## zinc-blende gallium nitride in F-43m, no. 216
r2SCAN results
remark: without LO-TO splitting
highest phonon wavenumber at q = 0 (without LO–TO splitting): 544 cm⁻¹
observed: highest zone-centre phonon 552 cm⁻¹

## phosphorus triiodide (PI3) in P63, no. 173
LDA results
K0: 25 GPa

## Nb2Se5 in I4/mmm, no. 139
r2SCAN results
ΔEf: -0.4 eV/atom

## NbP in P-6m2
PBE results
DOS within ~0.2 eV of EF: 0.264 states/eV per atom
average band velocity magnitude at EF: 3.104 10⁵ m/s

## NiAs-type CrSb in P63/mmc, +3.6% biaxial strain in the (10-10) plane
WC results
magnetic moment per atom: 1.4 Bohr magnetons per atom

## SiGe in Pm, no. 6
r2SCAN results
theoretical electronic band gap: 0.5 eV
observed: Si0.5Ge0.5 (alloy, amorphous): optical gap 1.43 eV (film, hydrogenated a-Si,Ge:H, about 50 at.% Ge, magnetron sputtered, Tauc plot)

## Sr2TiNbO6 in P4/mmm
r2SCAN results
DOS within ~0.2 eV of EF: 0.218 states/eV per atom

## C40 tantalum disilicide in P6422, no. 181
r2SCAN results
length of lattice vector a: 4.780 Å
c: 6.555 Å
calculated density: 9.109 g/cm3
mean NN distance: 2.566 Å
minimum nearest-neighbour distance for Ta: 2.603 Å
observed: a = 4.773, c = 6.552 Å (CrSi2 type), density 9.1 g/cm³ (C40)